Computed values

NaCl-type barium oxide by DFT-HSE06 -> computed minimum direct band gap 3.364 eV [expt.: smallest direct gap = 3.98 eV (NaCl type, single crystal, 2 K, direct gap at X point)]
lithium hexafluoromanganate(IV) (Li2MnF6) (P-3m1) by PBE+U -> largest local magnetic moment (spin contribution) 3.000 μ_B
BaLa2FeO6 (R-3) by DFT-PBEsol -> largest local magnetic moment (spin contribution) 1.761 μ_B
Nb2CAs MAX phase (P63/mmc), +2.4% biaxial strain in the (0001) plane, other dimensions held by LDA+SOC -> density of states within about 0.2 eV of the Fermi energy 0.353 states/eV per atom
Al6PAs2Sb3 (P3m1) by DFT-PBEsol -> cell volume per atom 25 Å^3/atom
In4GaAs5 (Imm2), +1.5% shear strain between [010] and [100] by PET-MAD-S 1.6+D3(BJ) (machine-learned potential) -> elastic strain energy 0.342 meV/atom, shear stress τ 0.262 GPa
Si5GeN8 (Pm) by DFT-HSE06 -> computed minimum direct band gap 5.649 eV
sodium niobate (NaNbO3) (R3c) by PET-OMAD-S (machine-learned potential) -> cell volume per atom 12 Å^3/atom [expt.: volume = 11.93 Å³/atom (84 K, diffraction)]
CdHgS2 (P4/mmm) by PET-MAD-S 1.6 (machine-learned potential) -> C44 30.20 GPa
ScLa2InO6 (R3) by DFT-PBEsol (remark: doubtful) -> directionally averaged hole effective mass (harmonic mean) 1.629 m_e
α2-trititanium aluminide, (0001) plane strained biaxially by -2.25%, remaining dimensions unchanged by MACE-MPA-0 (machine-learned potential) -> wavenumber of the lowest-lying optical phonon at the Brillouin zone centre (negative if imaginary) 128.7 1/cm
MnPtAs (P4_2/mmc) by revTPSS (remark: doubtful: it includes the strain energy of another functional's geometry) -> enthalpy of formation -0.1 eV/atom
1T-hafnium ditelluride (P-3m1) by rev-vdW-DF2 -> cell volume per atom 30 Å^3/atom
SrTiO3 (Imma) by PET-MAD-S 1.6 (machine-learned potential) -> cell volume per atom 12 Å^3/atom [expt.: SrTiO3 (Pm-3m): volume = 11.91 Å³/atom (diffraction)]
cubic CsPbF3 (Pm-3m) by DFT-PBEsol -> enthalpy of formation -2.5 eV/atom
Mn3Co2RuGe6 (Cmmm) by PET-OMat-S (machine-learned potential) -> modulus of rigidity (Hill average) 85.22 GPa, E_VRH 213.6 GPa, isotropic Poisson ratio (VRH) 0.253, longitudinal wave velocity of the polycrystalline aggregate 5.840 km/s, transverse elastic wave velocity in the polycrystal 3.357 km/s, θD from elastic constants 450.1 K